DFT results

SevenNet-l3i5 (machine-learned potential) run on tetragonal Tl3SeO4F [#140] finished: lowest optical phonon at the zone centre (negative if imaginary) = -51.35 cm⁻¹
r2SCAN+rVV10 run on trigonal ReCl6 [#162], under biaxial strain of +1% in the (0001) plane finished: strain normal to the (0001) plane = -0.231 %
r²SCAN run on monoclinic NiWO4, at 2 gigapascals finished: volume = 11 Å³/atom; vs observed: NiWO4 (P2/c) at ambient pressure: volume 10.65 Å³/atom (diffraction)
HSE run on orthorhombic ordered CaS0.25Se0.75 [#65] finished: volume = 25 Å³/atom
GGA-PBEsol run on cubic Rb2MgCdF6 [#225], ε_biax = +2% in the (001) plane, all other strains zero (remark: doubtful: two programs disagree under PBEsol) finished: hole mass (harmonic mean over directions) = 2.775 m_e
r²SCAN run on orthorhombic HfZr3Ti4Ge4 [#38] finished: longest distance from Hf to its first shell of neighbours = 2.842 Å
rev-vdW-DF2 run on Ga2SeS [Cm] (remark: doubtful: it relaxed to a cell whose proportions differ from the given one's by over 8%) finished: volume = 23 Å³/atom
GGA-PBEsol run on orthorhombic Fe2Pt3Al [#65], FM spin arrangement finished: computed band gap = 0.0 eV
HSE run on trigonal PdAuAgSn2 [#156] finished: density of states within about 0.2 eV of the Fermi level = 0.265 states/eV per atom
PET-OMat-S (machine-learned potential) run on orthorhombic BaLi2Pd [#63] finished: volume = 26 Å³/atom
r²SCAN run on tetragonal NiIn4Ag [#123] finished: density of states within about 0.2 eV of the Fermi level = 0.407 states/eV per atom
r²SCAN run on orthorhombic ZrAu3 [#59] finished: lattice constant a = 4.841 Å, lattice constant b = 6.139 Å, lattice constant c = 4.916 Å, density = 15.51 g/cm³, mean distance to the nearest neighbour = 2.873 Å; vs observed: a = 4.802 Å (polycrystal, X-ray Rietveld refinement, on the paper's own axes)
LDA run on orthorhombic CrAg5 [#65], 120° spin-spiral state finished: net magnetic moment = 0.0 μB/atom
r2SCAN+SOC run on monoclinic TaZrW2C4 [#10] finished: volume = 11 Å³/atom
r²SCAN run on orthorhombic CoPdInSb [#31] finished: computed band gap = 0.0 eV
GGA-PBEsol run on trigonal BaPtTeS6 [#149] finished: shear modulus (Hill average) = 15.42 GPa, Young's modulus (Hill average) = 41.83 GPa, elastic constant C11 = 83.22 GPa, elastic constant C12 = 50.56 GPa, elastic constant C13 = 33.57 GPa
MS0 run on NbVBr6 [Fm-3m] finished: net magnetic moment = 0.2 μB/atom
HSEsol run on orthorhombic MgAgCd2Te4 [#40] finished: computed band gap = 0.0 eV
GGA-PBEsol run on tetragonal Zr5MnRh4 [#123], with the lattice vectors of Ti5MnRh4 finished: density of states within about 0.2 eV of the Fermi level = 0.707 states/eV per atom
MN15-L run on monoclinic SrCaPd2Al4Si2 [#5] finished: density of states within about 0.2 eV of the Fermi level = 0.261 states/eV per atom
r²SCAN run on orthorhombic NbMnFe [#74] (remark: doubtful: a missing or small moment may come from starting with too little spin, or none) finished: formation energy = 0.2 eV/atom
PET-OMat-S (machine-learned potential) run on orthorhombic TiSe [#62], under uniaxial strain of +1.6% in the [001] direction finished: volume = 18 Å³/atom; vs observed: unstrained TiSe (Pnma): volume 17.56 Å³/atom (diffraction)
r²SCAN run on monoclinic Cu2ZnSiSSe3 [#8] finished: computed band gap = 1.0 eV
LDA run on triclinic ZrICl [#1], P1-ordered (remark: doubtful) finished: mean electron effective mass = 0.86 m_e
rev-vdW-DF2 run on W2TiS2Se4 [P3m1], -1.2% uniaxial strain along [11-20] finished: volume = 20 Å³/atom
HSE run on BaIr2BAs [I4mm], +5.4% shear strain between [110] and [001] finished: density of states within about 0.2 eV of the Fermi level = 0.213 states/eV per atom
mBEEF run on trigonal NiCu2 [#164] finished: density of states within about 0.2 eV of the Fermi level = 0.577 states/eV per atom, mean Fermi velocity = 4.975 10⁵ m/s
GGA-PBEsol run on orthorhombic Y2CoRu2 [#71] finished: volume = 19 Å³/atom
GGA-PBEsol run on Ir2ZnGa [Fm-3m] finished: bulk modulus = 250 GPa
r²SCAN run on orthorhombic MnFe6Pd [#25] finished: density = 8.171 g/cm³, mean distance to the nearest neighbour = 2.487 Å, lattice constant a = 2.962 Å, lattice constant b = 4.170 Å, lattice constant c = 8.168 Å, mean distance from the Pd site to its 8 nearest neighbours = 2.574 Å
BEEF-vdW run on rhombohedral Au2CuSn [#160] finished: volume = 20 Å³/atom
GGA-PBEsol run on orthorhombic FrCsMnF5 [#47] finished: volume = 22 Å³/atom